{"formula": "orthorhombic LaCrSe3", "sg": "Pnma, #62", "case": "(010) facet, 3.9 Å thick", "xc": "r2SCAN", "net magnetic moment μ [μB per atom]": 0.60}
{"formula": "CoNi", "sg": "P-6m2", "case": "(11-20) surface, 4.9 Å film", "xc": "BEEF-vdW", "net magnetic moment μ [μB per atom]": 1.27}
{"formula": "orthorhombic MnRh6Cd3In2", "sg": "Cmmm, #65", "xc": "r2SCAN", "net magnetic moment μ [μB per atom]": 0.40}
{"formula": "Pu4Bi3Sb", "sg": "Pm-3m", "xc": "BEEF-vdW", "net magnetic moment μ [μB per atom]": 2.55}
{"formula": "monoclinic GdCuS2", "sg": "P21/c, #14", "xc": "PBEsol", "net magnetic moment μ [μB per atom]": 1.75}
{"formula": "Fe2IrAl3", "sg": "P4/mmm", "case": "(110) surface, 8.2 Å film", "xc": "HSE03", "net magnetic moment μ [μB per atom]": 0.87}
{"formula": "orthorhombic Co2PtNi3", "sg": "Amm2, #38", "xc": "HSEsol", "net magnetic moment μ [μB per atom]": 1.14}
{"formula": "tetragonal GdScCu8Ga2", "sg": "P-4m2, #115", "xc": "PBEsol", "net magnetic moment μ [μB per atom]": 0.59}
{"formula": "tetragonal MnAgZn", "sg": "P4/nmm, #129", "case": "(100) facet, 6.9 Å thick", "xc": "LDA", "remark": "doubtful", "net magnetic moment μ [μB per atom]": 0.31}
{"formula": "cubic TiRuFeAl", "sg": "F-43m, #216", "case": "(110) facet, 8.4 Å thick", "xc": "BEEF-vdW", "net magnetic moment μ [μB per atom]": 0.23}
{"formula": "SrCo2Sb2", "sg": "I4/mmm", "case": "(101) surface, 4.0 Å film", "xc": "HSE06", "remark": "doubtful", "net magnetic moment μ [μB per atom]": 0.80}
{"formula": "tetragonal Hf5Co4Pd", "sg": "P4/mmm, #123", "case": "(110) facet, 8.8 Å thick", "xc": "r2SCAN", "net magnetic moment μ [μB per atom]": 0.25}
{"formula": "orthorhombic MnFe3Co2", "sg": "Cmmm, #65", "case": "(100) facet, 7.9 Å thick", "xc": "HSE06", "net magnetic moment μ [μB per atom]": 2.82}
{"formula": "monoclinic CoAg3Cu2", "sg": "C2/m, #12", "case": "(110) facet, 10.3 Å thick", "xc": "HSE06", "net magnetic moment μ [μB per atom]": 0.34}
{"formula": "MnRh3Ga2", "sg": "P2/m", "xc": "HSE12s", "net magnetic moment μ [μB per atom]": 0.81}
{"formula": "tetragonal Co2NiCu2", "sg": "I4mm, #107", "xc": "vdW-DF-cx", "net magnetic moment μ [μB per atom]": 0.75}
{"formula": "monoclinic MnNi3Ga", "sg": "C2/c, #15", "case": "(001) facet, 8.2 Å thick", "xc": "PBEsol", "net magnetic moment μ [μB per atom]": 0.78}
{"formula": "tetragonal FePtCu2", "sg": "P4mm, #99", "case": "(110) facet, 9.5 Å thick", "xc": "r2SCAN", "net magnetic moment μ [μB per atom]": 0.85}
{"formula": "tetragonal EuZn2Ge2", "sg": "I4/mmm, #139", "lab value": "saturation moment per atom 1.32 μB (powder, in a saturating field, 2 K, magnetization at 5.5 T)", "xc": "mBEEF", "net magnetic moment μ [μB per atom]": 1.43}
{"formula": "tetragonal Ce2InGe2", "sg": "P4/mbm, #127", "xc": "PBEsol+SOC", "net magnetic moment μ [μB per atom]": 0.26}
{"formula": "tetragonal Fe2PtPdNi2", "sg": "P4/mmm, #123", "case": "(101) facet, 10.2 Å thick", "xc": "HSE06", "net magnetic moment μ [μB per atom]": 1.49}
{"formula": "Mn2Ni4Zn3", "sg": "C2/m", "case": "(100) surface, 11.2 Å film", "xc": "LDA", "net magnetic moment μ [μB per atom]": 0.89}
{"formula": "orthorhombic NbCo3", "sg": "Pmmn, #59", "lab value": "NbCo3 (C15, Fd-3m): saturation moment per atom 0.128 μB", "xc": "PBEsol", "remark": "doubtful", "net magnetic moment μ [μB per atom]": 0.38}
{"formula": "monoclinic copper(II) hexafluorozirconate (CuZrF6)", "sg": "C2/m, #12", "case": "(100) facet, 8.6 Å thick", "xc": "PBEsol+U", "net magnetic moment μ [μB per atom]": 0.12}
{"formula": "tetragonal IrCo2Ni2Al5", "sg": "P4mm, #99", "xc": "r²SCAN+rVV10", "net magnetic moment μ [μB per atom]": 0.15}
{"formula": "rhombohedral V3PtS7Te", "sg": "R3m, #160", "xc": "PBEsol", "net magnetic moment μ [μB per atom]": 0.20}
{"formula": "BaMnCoP2", "case": "(100)-oriented film, approx. thickness 8 Å, Ti instead of the outermost Mn", "xc": "r2SCAN", "net magnetic moment μ [μB per atom]": 0.44}
{"formula": "CoPt", "case": "(10-10)-oriented film, approx. thickness 9 Å, Al instead of the outermost Pt", "xc": "HSE03", "net magnetic moment μ [μB per atom]": 1.09}
{"formula": "monoclinic Sc2V2O7", "sg": "C2/m, #12", "case": "(010) facet, 13.3 Å thick", "xc": "r2SCAN", "net magnetic moment μ [μB per atom]": 0.18}
{"formula": "tetragonal NiTaO4", "sg": "I41md, #109", "case": "(110) facet, 9.3 Å thick", "xc": "N12-SX", "net magnetic moment μ [μB per atom]": 0.17}
{"formula": "orthorhombic Ni6Co5Al", "sg": "Immm, #71", "xc": "PBEsol", "net magnetic moment μ [μB per atom]": 0.91}
{"formula": "tetragonal MoFe4", "sg": "I4/m, #87", "xc": "optPBE-vdW", "net magnetic moment μ [μB per atom]": 1.66}